How well do first-principles methods describe PrSF (P4/nmm)?

Lattice constant a: measured: 3.957 Å (diffraction); 3.96 Å (PbFCl type, X-ray powder diffraction); 3.94 Å (PbFCl type, X-ray powder diffraction) | calculated: PBEsol 3.882 Å
Volume: measured: 18.13 Å³/atom (diffraction); 18.06 Å³/atom (diffraction) | calculated: HSE06 18.06 Å³/atom; r²SCAN 18.44 Å³/atom; SevenNet-l3i5 (machine-learned potential) 18.63 Å³/atom; PBEsol 17.31 Å³/atom; PET-OMat-S+D3(BJ) (machine-learned potential) 18.15 Å³/atom; PBE 18.72 Å³/atom; r2SCAN+rVV10 18.26 Å³/atom
Band gap: measured: 2.6 eV (optical gap, tetragonal, PbFCl type, diffuse reflectance) | calculated: PBEsol+SOC 0.00 eV; mBEEF 0.83 eV; B1WC 1.99 eV; r²SCAN 0.87 eV; HSEsol 1.89 eV; PBEsol 0.00 eV; HSE06 2.03 eV; GAM 0.00 eV
Density: measured: 5.9 g/cm³ (tetragonal PbFCl type, X-ray density); 5.68 g/cm³ (tetragonal PbFCl type, 298 K, directly measured, not X-ray); 5.97 g/cm³ (tetragonal PbFCl type, X-ray density) | calculated: r2SCAN+rVV10 5.82 g/cm³; PBE 5.68 g/cm³; PBEsol 6.137 g/cm³; r²SCAN 5.75 g/cm³
Lattice constant c: measured: 6.927 Å (single crystal, 293 K, single-crystal X-ray diffraction); 6.88 Å (PbFCl type, X-ray powder diffraction); 6.92 Å (PbFCl type, X-ray powder diffraction); 6.923 Å (diffraction) | calculated: PBEsol 6.893 Å